## Tl₂Np₂ZrSe₆ (space group C2/m)
r2SCAN+rVV10 shifted to the HSE06 gap results
refractive index at 589 nm in a direction 3° from the a axis: 2.39
b-axis refractive index at 589 nm: 2.66
n(589 nm) nearly ⊥ ab: 3.00

## FrAgF₆ (space group R3̄m)
r2SCAN shifted to the HSE06 gap results
ordinary refractive index at 589 nm: 1.90
n_c(589 nm): 1.84

## LaUMoO₆ (space group P3̄1c)
r2SCAN+U shifted to the HSE06 gap results
ordinary refractive index at 589 nm: 2.33
n_c(589 nm): 2.15

## Li₃DyHo₂Te₆ (space group C2/m)
r2SCAN+rVV10 shifted to the HSE06 gap results
n(589 nm, E ⊥ ab): 2.96
b-axis refractive index at 589 nm: 3.23
refractive index n_a at 589 nm: 3.23

## Rb₃AsF₆ (space group R3)
r2SCAN shifted to the HSE06 gap results
ordinary refractive index at 589 nm: 1.54
n_c(589 nm): 1.50

## FrRb₂Ag₃As₂ (space group R3̄m)
r2SCAN+rVV10 shifted to the HSE06 gap results
ordinary refractive index at 589 nm: 3.43
n_c(589 nm): 3.20

## defect chalcopyrite CdGa2Te4 (space group I-4)
r2SCAN shifted to the HSE06 gap with spin–orbit coupling results
ordinary refractive index at 589 nm: 3.43
n_c(589 nm): 3.51
expt.: refractive index = 3 (spectroscopic ellipsometry)

## Na₃CdIn₃Br₈ (space group R3̄m)
r2SCAN+rVV10 shifted to the HSE06 gap results
ordinary refractive index at 589 nm: 2.06
n_c(589 nm): 2.14

## K4Tl3MnO8 (space group C2/m)
r2SCAN shifted to the HSE06 gap results
index of refraction at 589 nm for light polarized 22° from the c-axis: 1.99
b-axis refractive index at 589 nm: 2.14
refractive index at 589 nm in a direction 11° from the a axis: 2.27

## BaGaBi (space group P3m1)
r2SCAN+rVV10 shifted to the HSE06 gap results
ordinary refractive index at 589 nm: 4.07
n_c(589 nm): 4.13

## CsTlCu₂I₄ (space group I222)
r2SCAN shifted to the HSE06 gap with spin–orbit coupling results
refractive index n_a at 589 nm: 2.22
b-axis refractive index at 589 nm: 2.15
n_c(589 nm): 2.14

## Ca₂HgBr₆ (space group C2/m)
r2SCAN+rVV10 shifted to the HSE06 gap results
refractive index at 589 nm in a direction 29° from the a axis: 1.97
index of refraction at 589 nm for light polarized 41° from the c-axis: 2.00
b-axis refractive index at 589 nm: 2.01

## In₃ZrCl₇ (space group Cm)
r2SCAN+rVV10 shifted to the HSE06 gap results
refractive index nearly perpendicular to (100) at a wavelength of 589 nm: 2.13
index of refraction at 589 nm for light polarized 9° from the c-axis: 2.26
b-axis refractive index at 589 nm: 2.40

## NaAgTcCl₆ (space group P3̄1c)
r2SCAN shifted to the HSE06 gap results
ordinary refractive index at 589 nm: 2.19
n_c(589 nm): 2.22

## KNiRuBr6 (space group P312)
r2SCAN+U+rVV10 shifted to the HSE06 gap results
ordinary refractive index at 589 nm: 2.22
n_c(589 nm): 2.04

## Rb₂TiVS₄ (space group Fddd)
r2SCAN+rVV10 shifted to the HSE06 gap results
refractive index n_a at 589 nm: 2.82
b-axis refractive index at 589 nm: 1.99
n_c(589 nm): 2.02